Simulation summary

Within PBEsol, tetragonal Y₇ScIn₄N₁₂ (space group I4/mmm) is found to have a volume of 13.6 Å³/atom.
hexagonal ZrMoN₂ (space group P-6m2) was studied in PBEsol, where its lattice constant a equals 2.940 angstrom and its c lattice constant equals 5.826 angstrom.
Within PBEsol, the Bi_{Se} defect (next to 6 Ge) in a sheet of ScGe₂SbSe₅ (5% Bi doping) (remark: doubtful) is found to have a workfunction of 4.88 eV.
Within GFN1-xTB (tight binding), the neutral V_{C} defect (site 2 of 5) in rhombohedral SnSi₄C₅ (space group R3m) (supercell of 30 atoms) is found to have a calculated largest gap near E_F of 0.649 eV and a calculated electronic gap between occupied and empty levels of 0.062 eV.
A neutral Te vacancy in Sn3STe2 (space group P-3m1) (24-atom cell, from the pure elements) was studied in r2SCAN (remark: doubtful), where its E_f equals 1.71 eV.
monoclinic Hf₄ZrC₅ (space group C2/m) was studied in PET-OMAD-S (machine-learned potential), where its volume equals 12.3 Å³/atom.
A (11-20)-oriented slab of HfNbC₂ (~8 Å thick ({110} of the parent cubic lattice), outermost Nb replaced by V) was studied in PBE, where its density of states within about 0.2 eV of the Fermi energy equals 0.300 states/eV per atom.
Within r2SCAN, As substituting for S in Na3AuS2 (space group R-3c) (25% As) is found to have a cell spin magnetic moment of 1 μB and a maximum site-projected spin moment of 0.308 μB.
Within r2SCAN, a (11-20)-oriented surface of wurtzite cadmium(II) sulfide (space group P6₃mc) (slab thickness = 6.3 Å) is found to have an E_vac − E_VBM of 6.31 eV. As measured, CdS (P63mc) has an ionisation energy of 7.21 eV.
A (11-20)-oriented surface of trigonal Ge₃SSeTe (space group P3m1) (slab thickness = 5.9 Å) was studied in LDA, where its electron affinity (EA) equals 4.40 eV.
Within PBE, trigonal Ru₂Ni₂SiGe (space group P3m1) is found to have a lattice constant a of 4.108 angstrom, a c lattice constant of 5.167 angstrom, a D_calc of 9.242 g/cc, a mean nearest-neighbour (NN) spacing of 2.446 angstrom and a shortest interatomic distance of 2.417 angstrom.
monoclinic W₃Ge₂Si₄ (space group C2/m) was studied in SCAN, where its density of states within about 0.4 eV of the Fermi energy equals 0.126 states/eV per atom.
Within MACE-MPA-0 (machine-learned potential), Heusler Co2MnGa (space group Fm-3m) is found to have a formation enthalpy of -0.26 eV/atom. Measurements on it find a formation enthalpy of -120 kJ/mol, or -0.312 eV/atom (powder, 298 K, high-temperature direct synthesis calorimetry).
Within HSE06, a (100)-oriented surface of tetragonal InGa₄As₅ (space group I-4) (slab thickness = 13.7 Å) is found to have an E_vac − E_VBM of 5.29 eV.
Within MACE-MPA-0 (machine-learned potential), rhombohedral RbKSn₈P₆O₂₄ (space group R3) is found to have a v_t (polycrystal) of 1.926 km/s and a θ_D^el of 237.2 K.
Within PBE+D3(BJ), the neutral V_{S} defect (site 3 of 4) in trigonal TiZrS₄ (space group P3m1) (supercell of 24 atoms) is found to have a mean outward displacement of first-shell atoms from the defect site of 0.262 angstrom and a maximum host-atom displacement Δr_max of 0.265 angstrom.
Within PBE, a (11-20)-oriented surface of rhombohedral SnSiGe₂ (space group R3m) (6.3 Å thick hydrogen-passivated film) is found to have a calculated energy band gap of 1.20 eV.
Within PBEsol, Ca3Rh4Sn13 (space group Pm-3n) (remark: doubtful: it includes the strain energy of another functional's geometry) is found to have a formation enthalpy of -0.46 eV/atom.
monoclinic Al₂InGa₃As₆ (space group Cm) was studied in PBEsol, where its average distance from In to its 4 nearest neighbors equals 2.603 angstrom and its average distance from Al to its 4 nearest neighbors equals 2.449 angstrom.
A sheet of Nb3S3Te2Se was studied in LDA (remark: doubtful), where its workfunction equals 5.27 eV.
The neutral V_{Hf} defect in tetragonal CaHfCd₆ (space group P4/mmm) (supercell of 32 atoms) was studied in PBEsol, where its mean outward displacement of first-shell atoms from the defect site equals -0.040 angstrom and its maximum host-atom displacement Δr_max equals 0.057 angstrom.
A (001)-oriented surface of orthorhombic Ti₃Sn (slab thickness = 7.1 Å) was studied in PBE, where its density of states within about 0.2 eV of the Fermi energy equals 1.871 states/eV per atom.
Within PBE+D3(BJ), a (11-20)-oriented surface of rhombohedral In₅P₃Sb₂ (space group R3m) (slab thickness = 6.5 Å) (remark: doubtful: it includes the strain energy of another functional's geometry) is found to have a surface energy of 0.63 J m-2.
Within PBE, the (001) surface of LiSrSbS3 (space group P21/c) (12.1 Å film) is found to have an E_vac − E_VBM of 5.01 eV.